Computed values

## film of cubic Mo3Si(110) on cubic InP(110)
r2SCAN+rVV10 results
shortest interatomic distance across the interface: 2.40 Å
interfacial dipole energy: -0.686 eV

## β-Ag2MoO4(110)/monoclinic Y2GeO5(20-1) heterointerface
r2SCAN+rVV10 with HSE06 band edges results
VBO (Ag2MoO4 relative to Y2GeO5): 0.777 eV
CBO (Ag2MoO4 relative to Y2GeO5): -1.59 eV

## Hg0.375Cd0.125Mg0.5Te/Cd0.5625Hg0.4375Te heterojunction on a (001) CdTe substrate
HSE06 + spin-orbit coupling results
CBO (Cd0.5625Hg0.4375Te relative to Hg0.375Cd0.125Mg0.5Te): -0.480 eV
VBO (Hg0.375Cd0.125Mg0.5Te relative to Cd0.5625Hg0.4375Te): -0.318 eV
theoretical band gap of Hg0.375Cd0.125Mg0.5Te: 1.31 eV
theoretical band gap of Cd0.5625Hg0.4375Te: 0.516 eV

## bcc Ta(110)/rhombohedral Bi2Se3(0001) Schottky contact
r2SCAN+rVV10 with HSE06 band edges results
remark: this method failed a lab check: a barrier's change between two metals on one substrate
barrier height ΦBp: 0.822 eV

## film of monoclinic BiO2(100) on hexagonal AlN(11-20)
r2SCAN+rVV10 results
interfacial work of separation: 1.43 J/m^2
shortest interatomic distance across the interface: 1.73 Å
interfacial dipole energy: -1.25 eV

## Mn4FeGe3 in P-31m, #162
r2SCAN results
maximum on-site magnetic moment: 3.45 μ_B
saturation magnetisation μ_0M_s: 1.58 T
absolute value of the spin polarization at EF: 15 %
energy advantage of parallel spin alignment over the best alternative arrangement: 90 meV per magnetic atom
measured: Mn0.8Fe0.2Ge0.6 (alloy, P63/mcm): saturation moment per atom = 1.312 μB (Sucksmith balance)

## tetragonal BiOI(001)/rhombohedral Al2O3(0001) heterointerface
r2SCAN+rVV10 with HSE06 band edges results
VBO (BiOI relative to Al2O3): -0.0869 eV
CBO (BiOI relative to Al2O3): -6.27 eV

## fcc Ag(100)/loellingite FeAs2(101) Schottky contact
r2SCAN+rVV10 with HSE06 band edges results
remark: this method failed a lab check: a barrier's change between two metals on one substrate
barrier height ΦBn: 0.863 eV
barrier height ΦBp: 0.461 eV

## P-6m2 WC(10-11) on P-3m1 MgO2H2(0001)
r2SCAN+rVV10 results
remark: this method failed a lab check: work of separation
interfacial work of separation: 0.782 J/m^2

## Pnma GdAlO3(110) on P42/mnm TiO2(101)
r2SCAN+rVV10 with HSE06 band edges results
remark: 4f levels left out
VBO (GdAlO3 relative to TiO2): -0.697 eV
CBO (GdAlO3 relative to TiO2): 2.76 eV

## Cd2Sn2Sb3N (110) surface in C2, #5
r2SCAN results
surface energy σ: 0.4 J/m^2

## film of tetragonal TaO2(100) on rhombohedral ZnSnF6(01-12)
r2SCAN+rVV10 results
shortest interatomic distance across the interface: 2.01 Å
interfacial dipole energy: -0.922 eV